According to DFT-r2SCAN, Ba4 Mg1 Sr3 (space group P4/mmm) has a logarithmic derivative of the magnetic moment with respect to volume of -0.08 and a bulk modulus under hydrostatic loading of 11.0 GPa.
According to DFT-r2SCAN, Zr6P2O (space group C2/m) has an orbital-resolved DOS at EF for Zr 4d (eV⁻¹ per Zr atom) of 0.70, an orbital-resolved DOS at EF for P 3p (eV⁻¹ per P atom) of 0.057 and an orbital-resolved DOS at EF for O 2p (eV⁻¹ per O atom) of 0.052.
At the DFT-r2SCAN level, Cu1 Y2 Zn1 (space group Fm-3m) shows an interband contribution to ε2 at 0.5 eV of 41, an interband contribution to ε2 at 0.75 eV of 32, an interband contribution to ε2 at 1 eV of 31, an interband contribution to ε2 at 1.25 eV of 15, an interband contribution to ε2 at 1.5 eV of 11 and an interband contribution to ε2 at 2 eV of 12.
According to DFT-r2SCAN, Ag7 Ba3 Mg2 (space group R-3m) has a distance between the nearest magnesium and silver atoms of 2.79 Å, a distance between nearest silver atoms of 2.94 Å, a distance between the nearest barium and silver atoms of 3.53 Å and a distance between the nearest barium and magnesium atoms of 3.54 Å.
According to DFT-r2SCAN, Ge1 N1 Y3 (space group Cmcm) has a N quadrupolar coupling constant CQ (absolute value) of 0.335 MHz and a highest N NQR frequency of 0.327 MHz.
At the DFT-r2SCAN level, BaMgAu2Si2 (space group P-3m1) shows a DOS(EF) (with SOC) of 0.41 per eV per atom.
According to DFT-HSE06, Ba2 Ga1 S5 Ti1 (space group Cmc21) has a largest absolute integrated magnetization in any Ti atomic sphere of 0.80 μB.
At the DFT-r2SCAN level, Ge1 O4 Pb1 Rb2 (space group Pmmn) shows an electron DOS effective mass of 3.8 m_0, an effective conduction band density of states (300 K) of 1.9e+20 cm^-3, an energy separation between the two lowest conduction bands of 0.00 eV, a mh of 1.1 m_0, an effective hole mass for density of states calculations of 5.6 m_0 and an effective valence band density of states (300 K) of 3.4e+20 cm^-3.
At the r2SCAN+rVV10 level, C32H22As2N4O2 (space group P-1) shows an electron effective mass of 13.00 m_0.
At the DFT-r2SCAN level, Na2 O8 P1 W1 Yb1 (space group Ibca) shows a V/N of 14 A^3/atom.
According to DFT-r2SCAN, Fe5 Ni1 Si2 (space group P-4m2) has a ħω_p of 5.53 eV, an rms electron group velocity at EF of 4.68 ×10⁵ m/s, an electrical resistivity times electron MFP of 9.57 ×10⁻¹⁶ Ω m², a minimum plasma energy ħω_p of 5.34 eV, a highest plasma frequency ωp in any direction of 5.63 eV and a best-axis ρλ of 9.54 ×10⁻¹⁶ Ω m².
At the r2SCAN+U+rVV10 level, Cl12 Cr3 Cs4 K1 (space group I4/mmm) shows an electron effective mass of 0.79 m_0.
According to DFT-r2SCAN, Ho1 K3 O7 Si2 (space group P63/mcm) has a V/N of 15 A^3/atom. As measured, Ho1 K3 O7 Si2 (P63/mcm) has a volume of 15.40 Å³/atom (diffraction).
At the DFT-r2SCAN level, Cu1 F6 Np1 (space group P-1) shows an effective valence band density of states (300 K) of 2.5e+20 cm^-3, an energy separation to the next valence band of the same spin of 0.08 eV and a ΔE to VB top of opposite spin of 1.26 eV.
At the DFT-r2SCAN level, Zr2Pt9In (space group P4/mmm) shows a stiffness matrix element C11 of 321 GPa, a stiffness matrix element C12 of 187 GPa, a stiffness matrix element C13 of 186 GPa, a stiffness matrix element C33 of 315 GPa, a stiffness matrix element C44 of 111 GPa and a stiffness matrix element C66 of 118 GPa.
According to DFT-r2SCAN, Co1 Mo2 Pt8 (space group C2/m) has a ħω_p of 3.62 eV, an rms electron group velocity at EF of 3.01 ×10⁵ m/s, an electrical resistivity times electron MFP of 12.5 ×10⁻¹⁶ Ω m², a minimum plasma energy ħω_p of 3.07 eV, a highest plasma frequency ωp in any direction of 4.04 eV and a best-axis ρλ of 10.4 ×10⁻¹⁶ Ω m².
At the DFT-r2SCAN level, Ba1 Rh9 Y2 (space group R-3m) shows a hyperbolic window width of 0.00 eV and an average interband ε₂ between 800 and 2500 nm of 59.
According to r2SCAN+rVV10 shifted to the HSE06 gap, Ag3 Bi2 K2 Rb1 (space group R-3m) has a static index of refraction (electronic only) of 3.11, a high-frequency dielectric constant of 9.66, a refractive index n (λ = 589 nm) of 4.97, an optical birefringence (λ → ∞) of 0.214, a birefringence at 589 nm of 1.896 and an energy at which direct absorption first reaches 1 per micrometre of 1.51 eV.
According to DFT-r2SCAN, Pd3 Pt1 Si4 (space group Pm) (remark: metallic, and in good metals electrons carry most of the heat) has a B/G ratio of 2.31, a longitudinal wave velocity of 5.52 km s⁻¹, a shear-wave speed cs of 2.89 km s⁻¹, a mean sound speed of 3.23 km s⁻¹, a Debye temperature of 392 K and a κL,min of 1.0 W/(m K).
At the DFT-r2SCAN level, Ti6NbPd5 (space group Immm) shows an electronic DOS at the Fermi energy of 1.04 per eV per atom.
At the r2SCAN+rVV10 level, Cs2Ac2PaSe6 (space group C2/m) shows an energy separation to the next valence band of the same spin of 1.75 eV and a ΔE to VB top of opposite spin of 1.79 eV.
At the DFT-r2SCAN level, Au1 V1 Zr2 (space group P4/mmm) shows an electronic DOS at the Fermi energy of 0.77 per eV per atom.
According to DFT-r2SCAN, Ag9 Mg3 Y2 (space group C222) has a distance between the nearest magnesium and silver atoms of 2.73 Å, a distance between nearest magnesium atoms of 2.73 Å, a distance between nearest silver atoms of 2.77 Å and a distance between the nearest yttrium and silver atoms of 3.05 Å.
At the r2SCAN+rVV10 level, α-WCl6 shows an electron effective mass of 1.70 m_0.
According to DFT-r2SCAN, Ba1 La1 Pd2 Zn2 (space group P-3m1) (remark: metallic, and in good metals electrons carry most of the heat) has a B/G ratio of 5.27, a longitudinal wave velocity of 3.21 km s⁻¹, a shear-wave speed cs of 1.25 km s⁻¹, a mean sound speed of 1.41 km s⁻¹, a Debye temperature of 145 K and a κL,min of 0.37 W/(m K).
According to DFT-r2SCAN, CeZnPO (space group R-3m) has a bulk modulus K of 97 GPa.
According to r2SCAN+rVV10, Al1 Bi2 Y6 (space group P-62m) has a logarithmic derivative of the magnetic moment with respect to volume of 0.12 and a bulk modulus under hydrostatic loading of 59.6 GPa.
According to DFT-r2SCAN, Ca4 Ga3 Pd4 (space group C2/c) has an average QTAIM atomic volume of Ca of 14.3 Å3, an average QTAIM atomic volume of Pd of 27.1 Å3 and an average QTAIM atomic volume of Ga of 21.4 Å3.
At the DFT-r2SCAN level, Al2 Ba1 P2 (space group P21/m) shows a stiffness matrix element C11 of 88.9 GPa, a stiffness matrix element C12 of 43.7 GPa, a stiffness matrix element C13 of 30.6 GPa, a stiffness matrix element C22 of 120 GPa, a stiffness matrix element C23 of 15.1 GPa and a stiffness matrix element C33 of 109 GPa.
According to r2SCAN + SOC, Ag3 F1 O4 S1 (space group P-43m) has a valence-band spin splitting of 0.00 meV and a conduction-band spin splitting Δc of 0.00 meV.
According to DFT-r2SCAN, Rh1 Ti4 Zr1 (space group C2/m) has a largest sphere-integrated spin magnetic moment of 0.29 μB.
According to DFT-r2SCAN, Co2 Hf7 Sn2 (space group Imm2) has a distance between the nearest hafnium and cobalt atoms of 2.51 Å and a distance between the nearest hafnium and tin atoms of 2.94 Å.